{"compound": "ordered Ba0.5Sr0.5Al2Ge2", "space_group": "Cmmm", "method": "LDA", "electronic density of states near the Fermi level (within about 0.2 eV) [states/eV per atom]": 0.210}
{"compound": "TiMo2Al2", "space_group": "P4/mbm", "method": "HSE06", "electronic density of states near the Fermi level (within about 0.2 eV) [states/eV per atom]": 0.148}
{"compound": "Y4AuAsSe2", "space_group": "P2/m", "system": "uniaxial strain ∥ [010]: +1.6%", "method": "HSE06", "electronic density of states near the Fermi level (within about 0.2 eV) [states/eV per atom]": 0.401}
{"compound": "InScSe2", "space_group": "P4/mmm", "method": "optPBE-vdW", "electronic density of states near the Fermi level (within about 0.2 eV) [states/eV per atom]": 0.713, "Fermi-surface average of v_F [10⁵ m/s]": 4.264}
{"compound": "dichromium tritelluride", "space_group": "R-3", "system": "cell parameters taken from Ti2Te3", "method": "r²SCAN", "electronic density of states near the Fermi level (within about 0.2 eV) [states/eV per atom]": 0.241, "spin polarization P close to the Fermi level [%]": 72.98, "maximum local spin moment [μB]": 3.490, "observed": "unstrained Cr2Te3 (trigonal, Cr-deficient NiAs-type, P-31c): ordered moment = 2.6 μB (for Cr, neutron diffraction)"}
{"compound": "Rh3Te2", "space_group": "R32", "method": "WC", "electronic density of states near the Fermi level (within about 0.2 eV) [states/eV per atom]": 0.665}
{"compound": "PdPt2AsTe", "space_group": "P21/m", "system": "cell parameters taken from PdNi2AsTe", "method": "PBEsol", "electronic density of states near the Fermi level (within about 0.2 eV) [states/eV per atom]": 0.521}
{"compound": "ScPd2Cd", "space_group": "Fm-3m", "method": "HSE06", "electronic density of states near the Fermi level (within about 0.2 eV) [states/eV per atom]": 0.424, "Fermi-surface average of v_F [10⁵ m/s]": 8.448}
{"compound": "MnPt2Ni5", "space_group": "Cmmm", "system": "cell parameters taken from MnFe2Ni5", "method": "LDA (VWN)", "electronic density of states near the Fermi level (within about 0.2 eV) [states/eV per atom]": 1.615, "spin polarization P close to the Fermi level [%]": -2.21, "maximum local spin moment [μB]": 2.590}
{"compound": "TaNi6Cd", "space_group": "P4/mmm", "system": "-2% equibiaxial strain in (001)", "method": "PBEsol", "electronic density of states near the Fermi level (within about 0.2 eV) [states/eV per atom]": 0.778, "E_strained − E_unstrained [meV/atom]": 8.492, "average in-plane stress (σ_xx + σ_yy)/2 (tensile > 0) [GPa]": -5.638}
{"compound": "NiPtBi3", "space_group": "P21/m", "method": "r²SCAN", "electronic density of states near the Fermi level (within about 0.2 eV) [states/eV per atom]": 0.485}
{"compound": "Sc4CoAg2Ga", "space_group": "R-3m", "system": "cell parameters taken from Sc4CoCu2Ga", "method": "HSE06", "electronic density of states near the Fermi level (within about 0.2 eV) [states/eV per atom]": 0.480}